At the PBEsol level, GaAlP2 (P-4m2) (remark: without LO-TO splitting) shows a highest-frequency Γ mode without LO–TO splitting of 434 cm⁻¹.
According to PBEsol, InIrLi2 (F-43m) (remark: without LO-TO splitting) has a highest-frequency Γ mode without LO–TO splitting of 395 cm⁻¹.
According to PBE, SnSi3O8 (Immm) (remark: without LO-TO splitting) has a highest-frequency Γ mode without LO–TO splitting of 887 cm⁻¹.
At the LDA level, a 2D form of arsenic (As) (remark: without LO-TO splitting) shows a highest-frequency Γ mode without LO–TO splitting of 321 cm⁻¹.
According to MACE-MPA-0+D3(BJ) (machine-learned potential), ZrTeO4 (Cmmm) (remark: without LO-TO splitting) has a highest-frequency Γ mode without LO–TO splitting of 637 cm⁻¹.
At the PBE level, Al2InP3 (Pmm2) (-3.6% biaxial strain in the (010) plane) (remark: without LO-TO splitting) shows a highest-frequency Γ mode without LO–TO splitting of 452 cm⁻¹.
Experiment gives unstrained NbAs (non-centrosymmetric body-centred tetragonal (NbAs type), I41md) a highest zone-centre phonon of 268.2 cm⁻¹ (single crystal, 300 K, polarized micro-Raman). According to PET-OMAD-S (machine-learned potential), NbAs (I41md) (on the lattice of NbP) (remark: without LO-TO splitting) has a highest-frequency Γ mode without LO–TO splitting of 337 cm⁻¹.
According to PBE+D3(BJ), Cs2SnI6 (Fm-3m) (remark: without LO-TO splitting) has a highest-frequency Γ mode without LO–TO splitting of 151 cm⁻¹.